Q: What does RPBE give for cubic BAs (space group F4̄3m) (-2.4% biaxial strain parallel to (001), zero out-of-plane strain) (remark: without LO-TO splitting)?
A: The highest phonon wavenumber at q = 0 (without LO–TO splitting) is 694 1/cm.
When unstrained BAs (zinc blende, F-43m) is measured, the highest zone-centre phonon is 698 cm⁻¹ (single crystal, 294 K, Raman spectroscopy).

Q: What does MEAM (force field) give for MnFe₃ (space group Pm3̄m) (remark: without LO-TO splitting)?
A: The highest phonon wavenumber at q = 0 (without LO–TO splitting) is 218 1/cm.

Q: What does MACE-MPA-0 (machine-learned potential) give for Lu₂ScAlO₆ (space group P4/mmm) (remark: without LO-TO splitting)?
A: The highest phonon wavenumber at q = 0 (without LO–TO splitting) is 857 1/cm.

Task: estimate the PET-OMAD-S (machine-learned potential) result for B3PAsSb (space group P3m1) (remark: without LO-TO splitting).
Answer: highest phonon wavenumber at q = 0 (without LO–TO splitting) 767 1/cm

Q: What does GFN1-xTB (tight binding) give for CuPt-ordered GaAlAs₂ (space group R3m) (remark: without LO-TO splitting)?
A: The highest phonon wavenumber at q = 0 (without LO–TO splitting) is 323 1/cm.

Task: estimate the PET-OMAD-S (machine-learned potential) result for In₂GaP₃ (space group Imm2) (remark: without LO-TO splitting).
Answer: highest phonon wavenumber at q = 0 (without LO–TO splitting) 355 1/cm

Task: estimate the PET-OMAD-S (machine-learned potential) result for hexagonal diamond Si (space group P6₃/mmc) (+2.4% strain along the [0001] axis, no transverse cell relaxation) (remark: without LO-TO splitting).
Answer: highest phonon wavenumber at q = 0 (without LO–TO splitting) 491 1/cm
In the lab, unstrained Si (4-layer polytype, P63/mmc) shows a highest zone-centre phonon of 516 cm⁻¹ (powder, Raman at room temperature).

Q: What does r2SCAN give for Pb₂ZrGeO₆ (space group Amm2) (under biaxial strain of -3.6% in the (100) plane) (remark: without LO-TO splitting)?
A: The highest phonon wavenumber at q = 0 (without LO–TO splitting) is 727 1/cm.

Q: What does r2SCAN give for rock-salt VC (under biaxial strain of +1% in the (001) plane) (remark: without LO-TO splitting)?
A: The highest phonon wavenumber at q = 0 (without LO–TO splitting) is 547 1/cm.

Task: estimate the PBEsol result for CrB-type SrSi (space group Cmcm) (remark: without LO-TO splitting).
Answer: highest phonon wavenumber at q = 0 (without LO–TO splitting) 353 1/cm

Task: estimate the Stillinger-Weber (force field) result for Hg5Se2Te3 (space group R3m) (+3% biaxial strain in the (001) plane) (remark: without LO-TO splitting).
Answer: highest phonon wavenumber at q = 0 (without LO–TO splitting) 196 1/cm

Task: estimate the PBE result for CdZnSSe (space group P3m1) (+1% biaxial strain in the (0001) plane) (remark: without LO-TO splitting).
Answer: highest phonon wavenumber at q = 0 (without LO–TO splitting) 262 1/cm